HSE run on rhombohedral cesium sodium protactinium sulfide Cs2NaPa3S8 in R3m, no. 160 finished: calculated band gap = 0.3 eV
GW (G0W0@r²SCAN) run on CuAu-ordered copper indium sulfide finished: calculated band gap = 0.9 eV; vs experimental value: CuInS2 (I-42d): band gap = 1.53 eV (bulk)
HSE run on trigonal actinium gallium oxide Ac3Ga6O14 in P321, no. 150 finished: calculated band gap = 0.2 eV
G0W0@r²SCAN run on orthorhombic BaO8SeV2 in Pnma, no. 62, at the r²SCAN equilibrium geometry finished: calculated band gap = 3.5 eV; vs experimental value: band gap = 2.13 eV (powder, UV-vis diffuse reflectance)
HSE run on Sr3PaTi2O9 in P-3m1 finished: calculated band gap = 0.2 eV
HSE run on rhombohedral strontium copper fluoride SrCuF6 in R-3m, no. 166 finished: calculated band gap = 0.6 eV
GW (G0W0@r²SCAN) run on tetragonal Ag2GeTe4Zn in I-4, no. 82 finished: calculated band gap = 1.0 eV
GW (G0W0@r²SCAN) run on monoclinic copper beryllium gallium selenide CuBeGaSe3 in Cm, no. 8 finished: calculated band gap = 2.0 eV
GW (G0W0@r²SCAN) run on AgTeO2(NO3) in Pbcn finished: calculated band gap = 4.5 eV
r²SCAN+rVV10 run on triclinic C20H22F6S2Sb in P-1, no. 2 finished: calculated band gap = 0.8 eV
G0W0@r²SCAN, plus r²SCAN's shift by spin-orbit coupling run on γ-CuI in F-43m, on the r2SCAN+rVV10 structure finished: calculated band gap = 2.8 eV; vs experimental value: band gap = 2.95 eV
G0W0@r²SCAN run on tetragonal lanthanum copper oxysulfide (LaCuOS) in P4/nmm, no. 129, at the r²SCAN equilibrium geometry finished: calculated band gap = 3.1 eV; vs experimental value: band gap = 3.14 eV (tetragonal, direct)
GW (G0W0@HSE06) run on Ag2BeSnSe4 in I-42m finished: calculated band gap = 1.2 eV
HSE run on trigonal lithium silver rhodium chloride LiAgRhCl6 in P-31c, no. 163 finished: calculated band gap = 0.4 eV
HSE run on trigonal cesium lead copper chloride Cs3Pb2CuCl9 in P-3m1, no. 164 finished: calculated band gap = 1.2 eV
revPBE+D3 run on trigonal titanium dibromide (TiBr2) in P-3m1, no. 164 finished: calculated band gap = 0.1 eV
G0W0@r²SCAN run on sperrylite (platinum diarsenide), at the r²SCAN equilibrium geometry finished: calculated band gap = 0.5 eV; vs experimental value: band gap = 0.5 eV (polycrystal, thermal gap, approximate, sintered sample, resistivity vs temperature)
HSE run on SrAgF6 in R-3m finished: calculated band gap = 0.3 eV
HSE run on monoclinic C12H7CeN2O7 in Cc, no. 9 finished: calculated band gap = 2.3 eV
HSE run on Cs2BiF6 in Fm-3m finished: calculated band gap = 1.5 eV
HSE run on rhombohedral Am3O3S in R-3, no. 148 finished: calculated band gap = 0.3 eV
G0W0@r²SCAN, plus r²SCAN's shift by spin-orbit coupling run on orthorhombic barium chromate (BaCrO4) in Pnma, no. 62, at the r²SCAN equilibrium geometry finished: calculated band gap = 5.1 eV; vs experimental value: band gap = 2.63 eV
HSE run on Cu3GeF8 in C222 finished: calculated band gap = 0.2 eV
HSE run on monoclinic sodium cerium bismuth sulfide Na2CeBiS4 in P2/m, no. 10 finished: calculated band gap = 2.6 eV
HSE run on monoclinic cesium chloride Cs6Cl5 in C2/m, no. 12 finished: calculated band gap = 0.7 eV
HSE run on Ag3MnF8 in C222 finished: calculated band gap = 0.1 eV
HSE run on monoclinic cesium cerium plutonium selenide Cs3CePu2Se6 in C2/m, no. 12 finished: calculated band gap = 2.2 eV
HSE run on CaCr3(BO3)4 in R32 finished: calculated band gap = 0.3 eV
HSE run on rhombohedral strontium ruthenium oxide Sr3RuO6 in R-3, no. 148 finished: calculated band gap = 0.9 eV
G0W0@r²SCAN run on Cu2ZnSnS4 in I-4, on the r2SCAN structure finished: calculated band gap = 1.2 eV
GW (G0W0@r²SCAN) run on tetragonal BCu2InS4 in I-4, no. 82 finished: calculated band gap = 2.4 eV
GW (G0W0@r²SCAN) run on tetragonal CuInO3SSr2 in P4/nmm, no. 129 finished: calculated band gap = 2.4 eV; vs experimental value: band gap = 2.29 eV (powder, diffuse reflectance)